crystal; space group; system; functional; average volume per atom [Å^3/atom]; measured
TiSn2Si3O12; P2; -1% biaxial strain in the (100) plane; GGA-PBEsol; 14.9; -
ordered In0.5Ga1.5O3; #148; R-3 order with 12% unlike pairs; GFN1-xTB (tight binding); 11.1; -
KMnO2; #122; -; PET-OMat-S (machine-learned potential); 15.9; -
BaSrZr2O6; #123; -1.5% biaxial strain in the (001) plane; GGA-PBEsol; 14.0; -
Li2NbOF5; #144; -; SevenNet-l3i5+D3(BJ) (machine-learned potential); 11.1; -
GeSi2N4; #11; -1% biaxial strain in the (010) plane; GGA-PBEsol; 10.9; -
SrSn2As2; #166; +1.6% biaxial strain in the (0001) plane; revPBE+D3(BJ); 27.2; unstrained SrSn2As2 (R-3m): volume 27.27 Å³/atom (diffraction)
AgBiV4O12; P-1; -1.5% uniaxial strain along [010]; PET-OMAD-S (machine-learned potential); 14.8; -
CrZrHfN3; P3m1; -; GGA-PBEsol; 10.5; -
In2AlPSb2; #12; at 2 GPa; GGA-PBE; 25.3; -
WReO6; #123; -; GGA-PBE; 13.9; -
LiTaO3; C2/c; -; GGA-PBE; 12.4; LiTaO3 (R3c): volume 10.57 Å³/atom (293 K, diffraction)
WTeReO9; #156; -; PET-OMAD-S (machine-learned potential); 14.5; -
ZrNb5; #10; -0.75% uniaxial strain along [010]; ADP (force field); 18.5; -
Ga4P3As; Amm2; -; r²SCAN; 20.8; -
Cs2CuF6; #225; -2% uniaxial strain along [111]; MACE-MPA-0 (machine-learned potential); 22.9; unstrained Cs2CuF6 (Fm-3m): volume 19.41 Å³/atom (diffraction)